Computed values

| crystal | space group | method | remark | result | measured |
|---|---|---|---|---|---|
| rhombohedral YOCl | - | r²SCAN+rVV10 | - | atomic volume 19.1 Å^3/atom | YOCl (P4/nmm): volume = 16.75 Å³/atom (diffraction) |
| Ca2FeBiO6 | C2/m | LAK | not the ground state; doubtful: it includes the strain energy of another functional's geometry | ΔEf -2.15 eV/atom | - |